Computed values

According to PBE+D3(BJ), InTe₄V in P-6m2 (ferromagnetic (10-10) planes stacked antiferromagnetically) has a net spin moment of 0.00 μB/atom.

According to DFT-LDA, CV in Fm-3m (fixed TaC cell) has a net spin moment of 0.00 μB/atom.

According to revPBE, Bi2IrCoO6 in P4mm has a net spin moment of 0.33 μB/atom.

According to GGA-PBE, CoLu₂Sn₄ in Cmcm has a net spin moment of 0.00 μB/atom.

According to revTPSS, MnBi in P63/mmc (-1.5% biaxial strain in the (11-20) plane) has a net spin moment of 1.67 μB/atom. Experiment gives MnBi (P63/mmc) a net moment of 2.05 μB/atom (at 5 K, by magnetometry, on a single crystal).

According to GGA-PBEsol, C₂In₂Mn₃Re₃ in P4mm (biaxial ε_∥ = -0.5%, (110) plane) (remark: not the ground state) has a net spin moment of 0.64 μB/atom.

At the GGA-PBEsol level, AlCoNi₂ in R-3m shows a net spin moment of 0.53 μB/atom.

According to GGA-PBE, Hf₂NbO₈Ti in C2/m has a net spin moment of 0.08 μB/atom.